Simulation summary

| Compound | Case | Functional | Remark | Highest Γ-point phonon frequency [cm-1] | measured |
|---|---|---|---|---|---|
| B3 ZnO | biaxial ε∥ = -0.5%, (111) plane | Tersoff (force field) | without LO-TO splitting | 667 | ZnO (P63mc): highest zone-centre phonon = 552 cm⁻¹ (the silent B1 mode, at 10 K, by inelastic neutron scattering, on a single crystal) |